Calculated properties

When MoGeSi (I4mm) (-1.2% biaxial strain in the (110) plane) is calculated with MACE-MPA-0 (machine-learned potential), the E_strain is 6.360 meV/atom and the mean in-plane stress σ∥ (positive = tensile) is -6.066 GPa.
When Mn2ZrTiO6 (manganese zirconium titanium oxide) (R3) (+0.75% biaxial strain in the (0001) plane) is calculated with PBE (remark: doubtful: it includes the strain energy of another functional's geometry), the E_strain is -8.114 meV/atom.
We ran PBEsol on CdZn5S6 (cadmium zinc sulfide) (R3m) (+2% uniaxial strain along [0001]) and found that its average transverse strain is -0.525 %.
When MgO (Fm-3m) (+3% biaxial strain in the (111) plane) is calculated with HSE06@PBE, the theoretical minimum vertical band gap is 5.816 eV. In the lab, unstrained MgO (Fm-3m) shows a band gap of 7.8 eV (direct).
When a two-dimensional crystal of WTiMoS6 (tungsten titanium molybdenum sulfide) (+1% uniaxial strain in its plane, at right angles to a shortest lattice vector) is calculated with optB86b-vdW, the theoretical minimum vertical band gap is 0.278 eV.
We ran PBEsol on a two-dimensional crystal of As4Se3S3 (+4% uniaxial strain along a shortest lattice vector) and found that its harmonic mean of the directional hole effective masses is 0.658 mₑ, its E_strain is 1.783 meV/atom and its uniaxial stress as force per unit width (positive for tension) is 0.299 N/m.
When Ba2LaNbO6 (C2/m) is calculated with PBEsol, the min. optical phonon freq. at Γ (imag. as negative) is 64.91 cm^-1, the average high-frequency dielectric constant is 4.930 and the long-wavelength refractive index n∞ averaged over polarisation directions is 2.220.
We ran MACE-MPA-0 (machine-learned potential) on CaBGeN (P4/nmm) and found that its heat of formation is -0.6 eV/atom.
When Sc3YGaN5 (scandium yttrium gallium nitride) (R3m) is calculated with PET-MAD-S 1.6 (machine-learned potential), the cell volume per atom is 12 Å^3/atom.
We ran MACE-MPA-0 (machine-learned potential) on rhombohedral perovskite NbKO3 (at 2 GPa) and found that its incompressibility is 110 GPa. In the lab, NbKO3 (Amm2) shows a bulk modulus of 142 GPa (high-pressure X-ray diffraction).
When RuMoS5 (ruthenium molybdenum sulfide) (I4mm) is calculated with PBE, the volumetric mass density is 2.719 g cm⁻³, the mean nearest-neighbour distance is 2.245 Å, the lattice parameter a is 6.266 Å, the cell parameter along the c axis is 11.12 Å and the mean bond length between the Ru site and its 5 nearest neighbours is 2.268 Å.
We ran PBEsol on GaCuOSe (R3m) (at 3 GPa) and found that its cell volume per atom is 16 Å^3/atom.
When WMoSb2 (P-6m2) (+1.6% biaxial strain in the (10-10) plane, other dimensions held) is calculated with PBE, the theoretical VBM–CBM gap is 0.0 eV.
When CaCuP (calcium copper phosphide) (P6_3/mmc) (on the lattice of SrCuP) is calculated with PBEsol, the mean nearest-neighbour distance is 2.613 Å and the mean bond length between the Ca site and its 12 nearest neighbours is 3.151 Å.
When HfZr2O6 (hafnium zirconium oxide) (P-3m1) is calculated with r2SCAN, the cell volume per atom is 11 Å^3/atom.
We ran PBE on Hf3N4 (hafnium nitride) (Fd-3m) and found that its cell volume per atom is 13 Å^3/atom. In the lab, Hf3N4 (I-43d) shows a volume of 10.75 Å³/atom (diffraction).
When RuSe2 (Pa-3) is calculated with LDA, the incompressibility is 159 GPa.
We ran PBEsol on a sheet of ZrPtS2Se2 (-0.75% biaxial strain in its plane) (remark: doubtful) and found that its ionisation energy is 5.3 eV.
We ran PBE on Pb2CeWS6 (lead cerium tungsten sulfide) (P4/mmm) (remark: doubtful: it includes the strain energy of another functional's geometry) and found that its heat of formation is -0.5 eV/atom.
When Ca3AsSb (Pmm2) (+1% biaxial strain in the (001) plane) is calculated with GW (G0W0 from PBE), the theoretical VBM–CBM gap is 1.5 eV.
When Zn2HgSeTe2 (P3m1) (+3% biaxial strain in the (10-10) plane) is calculated with rSCAN, the theoretical VBM–CBM gap is 0.2 eV.
When LaYAl2O6 (lanthanum yttrium aluminum oxide) (Imm2) is calculated with PBE, the incompressibility is 182 GPa.
When Bi4O4Cl3Br (Amm2) is calculated with SevenNet-0+D3(BJ) (machine-learned potential), the cell volume per atom is 19 Å^3/atom.
When KLiSbNbO6 (R3) is calculated with PBE, the cell volume per atom is 12 Å^3/atom.